We ran r²SCAN on Mg3W3Si4O10S6F2 (space group P1, #1) and found that its ε∞ (r2SCAN) is 5.31.

We ran r²SCAN on Li2O (space group Pnma) and found that its ε∞ (r2SCAN) is 2.87. Experiment gives Li2O (Fm-3m) an electronic permittivity of 2.68 (infrared reflectivity).

We ran r²SCAN on ZnO (space group P63mc, #186) and found that its ε∞ (r2SCAN) is 4.44. When ZnO (wurtzite, P63mc) is measured, the electronic permittivity is 3.75.

We ran r²SCAN on zinc-blende ZnS (space group F-43m, #216) and found that its ε∞ (r2SCAN) is 5.43. When it is measured, the electronic permittivity is 5.07 (zincblende).

We ran r²SCAN on BiVO4 (space group Pnc2, #30) and found that its ε∞ (r2SCAN) is 6.17.

We ran r²SCAN on AgI (space group P3221, #154) and found that its ε∞ (r2SCAN) is 5.65. Experiment gives AgI (zinc blende, F-43m) an electronic permittivity of 4.72.

When CsAu (space group Fm-3m, #225) is calculated with r²SCAN, the ε∞ (r2SCAN) is 3.73.

When BeAl2SiAs4 (space group I-4, #82) is calculated with r²SCAN, the ε∞ (r2SCAN) is 8.99.

We ran r²SCAN on wurtzite AgBr (space group P63mc, #186) and found that its ε∞ (r2SCAN) is 3.96. When AgBr (Fm-3m) is measured, the electronic permittivity is 4.6 (from n squared).

When CeZr2GeO8 (space group I-42m, #121) is calculated with r²SCAN, the ε∞ (r2SCAN) is 5.39.

We ran r²SCAN on 3R-WSe2 (space group R3m) and found that its ε∞ (r2SCAN) is 11.69.

When AlS (space group Imm2, #44) is calculated with r²SCAN, the ε∞ (r2SCAN) is 5.21.

We ran r²SCAN on LaNdAl2O6 (space group R32, #155) and found that its ε∞ (r2SCAN) is 4.32.

When KNaCuAsSe4 (space group I-4, #82) is calculated with r²SCAN, the ε∞ (r2SCAN) is 7.48.

We ran r²SCAN on GaO (space group Pnnm, #58) and found that its ε∞ (r2SCAN) is 4.13.

When WSi2N4 (space group P63/mmc, #194) is calculated with r²SCAN, the ε∞ (r2SCAN) is 6.61.

When BiV2SbO8 (space group C2, #5) is calculated with r²SCAN, the ε∞ (r2SCAN) is 4.36.